Calculated properties

## triclinic Mo3W in P-1
EAM (force field) results
bulk modulus: 292 GPa

## cubic ZrSiO4 in F-43m, -1.5% biaxial strain in the (110) plane, other dimensions held
GW (G0W0@PBEsol) results
calculated band gap: 7.22 eV
measured: unstrained ZrSiO4 (body-centred tetragonal, I41/amd): band gap 6.5 eV (approximate)

## ScIn2AlO6 in R3, +2% uniaxial strain along [1-100]
DFT-PBEsol results
remark: doubtful: the differences between the cells may be largely numerical noise or rounding
electron effective mass: 0.32 m_e

## rhombohedral GaInY2O6 in R3
LAK results
calculated smallest direct gap: 3.690 eV

## monoclinic PdNiLi4As4 in C2/m, -1% biaxial strain in the (001) plane
DFT-PBEsol results
lattice constant a: 12.46 Å
lattice constant b: 5.311 Å
lattice constant c: 5.074 Å
density: 4.875 g/cm³
mean distance to the nearest neighbour: 2.505 Å
shortest distance from Ni to its first shell of neighbours: 2.364 Å

## VSn2S6 in P-3m1
DFT (LDA) results
magnetic moment: 0.11 μB/atom

## K4BiNbCl12 in R-3m
MACE-MPA-0 (machine-learned potential) results
formation energy: -1.64 eV/atom

## tetragonal AlPO4 in P-421m
DFT-PBEsol results
formation energy: -2.25 eV/atom
measured: AlPO4 (phase not stated): formation enthalpy -1733.8 kJ/mol, or -2.9949 eV/atom (single crystal, 298 K)

## rhombohedral Bi6PbTe10 in R-3m, -2.25% biaxial strain in the (0001) plane
PBE+D3(BJ) results
lattice constant a: 4.303 Å
lattice constant c: 104.3 Å
density: 8.153 g/cm³
mean distance to the nearest neighbour: 3.093 Å
shortest distance from Te to its first shell of neighbours: 3.045 Å
longest distance from Te to its first shell of neighbours: 3.225 Å
measured: unstrained Bi6PbTe10 (R-3m): a = 4.401, c = 102.538 Å (powder X-ray diffraction)

## trigonal GeSi3O8 in P312, P312 order with 50% unlike pairs
SevenNet-0+D3(BJ) (machine-learned potential) results
formation energy: -2.53 eV/atom

## cubic SrF2 in Fm-3m
DFT-r2SCAN results
volume: 16.2 Å³/atom
measured: volume 15.54 Å³/atom (diffraction)

## orthorhombic NbVSe4 in Cmmm, +2% biaxial strain in the (001) plane, other dimensions held
MS2 results
magnetic moment: 0.29 μB/atom

## monoclinic WGeSn in C2/m
DFT-r2SCAN results
mean distance from the Sn site to its 10 nearest neighbours: 2.913 Å

## M'-TaYO4 in P2/c, -2.25% biaxial strain in the (001) plane
DFT-PBEsol results
longest distance from Ta to its first shell of neighbours: 2.224 Å
strain normal to the (001) plane: 1.583 %

## orthorhombic Hg2CdS3 in Imm2
mBJ results
hole mass (harmonic mean over directions): 0.350 m_e

## hexagonal SnGe2 in P6/mmm
DFT (LDA) results
bulk modulus: 68 GPa

## AgBiO2 in C2/c
revPBE results
remark: doubtful: it includes the strain energy of another functional's geometry
formation energy: -0.61 eV/atom

## hexagonal AgCaAs in P63/mmc, on the lattice of CaAuAs
MACE-MPA-0 (machine-learned potential) results
remark: without LO-TO splitting
highest zone-center phonon: 192 cm-1

## monoclinic In3PAsSb in Cm, +2.25% biaxial strain in the (001) plane
r2SCAN+D3(BJ) results
energy relative to the unstrained cell: 8.235 meV/atom
mean in-plane stress, positive in tension: 1.986 GPa

## ZrTi2S6 in P-3m1, on the lattice of ZrSn2S6
DFT-HSE06 results
remark: doubtful: the step to a band edge, which was taken from another method's bands, may not hold here
calculated smallest direct gap: 1.185 eV

## anti-K2NiF4-type Ca4Sb2O
DFT-PBE results
remark: doubtful
mean electronic relative permittivity: 9.818
long-wavelength refractive index (mean over directions): 3.133

## Ta3Al2C3Si2 in R3m
DFT-PBEsol results
density of states within about 0.2 eV of the Fermi level: 0.231 states/eV per atom

## spinel Cr2CdS4 in Fd-3m, -0.5% biaxial strain in the (001) plane
DFT-PBE results
density: 4.193 g/cm³
mean distance to the nearest neighbour: 2.432 Å
shortest distance from Cr to its first shell of neighbours: 2.419 Å
longest distance from Cr to its first shell of neighbours: 2.425 Å
strain normal to the (001) plane: 0.605 %
measured: unstrained Cr2CdS4 (spinel, Fd-3m): density 4.23 g/cm³

## orthorhombic Pt2TaSc in Amm2
MACE-MPA-0 (machine-learned potential) results
formation energy: -0.87 eV/atom